LaZnSbO (P4/nmm): calculated and measured properties

Lattice constant c. Calculations give 9.649 Å with GGA-PBE, 9.316 Å with LDA and 9.6 Å with r²SCAN. In the lab it is 9.538 Å (powder, 293 K, X-ray diffraction) and 9.538 Å (ZrCuSiAs type, tetragonal, 300 K, X-ray diffraction).

Lattice constant a. Calculations give 4.154 Å with LDA, 4.226 Å with r²SCAN and 4.247 Å with GGA-PBE. Experiment gives 4.226 Å (powder, 293 K, X-ray diffraction) and 4.227 Å (ZrCuSiAs type, tetragonal, 300 K, X-ray diffraction).